First-principles data

1. trigonal BaSbAsO6 (11-20) surface in P312, thickness t = 10.3 Å: DFT-r2SCAN ionization energy 7.24 eV
2. monoclinic LaScTa2O8 in P2: DFT-PBEsol volume 12.6 Å³/atom
3. orthorhombic Ga2Te5 in Cmc21, 2D slab, layer count 2: HSE06+D3 computed smallest direct gap 1.478 eV; vs measured: Ga2Te5 (I4/m): smallest direct gap = 1.36 eV (film, optical absorption corrected for scattering)
4. orthorhombic ScAg2ZnF7 in Imm2, substitutional Cu impurity at the Zn site (CuZn), 1/4 substitution: r²SCAN+D3(BJ) net spin moment of the cell 1 μB, largest spin moment on one atom 0.796 μB
5. Ba2Pd2SeS3 in Pm: DFT-r2SCAN volume 26.6 Å³/atom
6. Sr2YAg2 in P4/mbm: HISS density of states within about 0.4 eV of the Fermi level 0.666 states/eV per atom
7. tetragonal Zr3Ag5 (110) surface in P4/mmm, thickness t = 11.8 Å: DFT-PBEsol surface energy 1.43 J/m2
8. tetragonal Ca2ScPd4Ge3 in P-4m2: MACE-MPA-0 (machine-learned potential) bulk modulus 78 GPa